Task: estimate the rSCAN result for HfPtSi (space group F-43m).
Answer: bulk modulus 176 GPa

Task: estimate the DFT (PBEsol) result for Ge<sub>3</sub>Si (space group P-4m2, tetragonal) ((001) in-plane biaxial strain of +3%).
Answer: bulk modulus 62 GPa

Q: What does DFT (PBEsol) give for Li<sub>3</sub>Ca (space group Pm-3m, cubic)?
A: The bulk modulus is 15 GPa.

Task: estimate the DFT (PBEsol) result for NiRu (space group P4/mmm, tetragonal).
Answer: bulk modulus 288 GPa

Task: estimate the DFT (PBE) result for Ca<sub>2</sub>Si (space group Fm-3m, cubic).
Answer: bulk modulus 37 GPa

Task: estimate the DFT (PBEsol) result for HfRu3 (space group Pm-3m).
Answer: bulk modulus 258 GPa

Q: What does DFT (PBEsol) give for rock-salt RbCl (space group Fm-3m, cubic)?
A: The bulk modulus is 17 GPa.
Measurements on it find a bulk modulus of 16.2 GPa.

Task: estimate the DFT (PBEsol) result for AuGaO2 (space group P63/mmc).
Answer: bulk modulus 175 GPa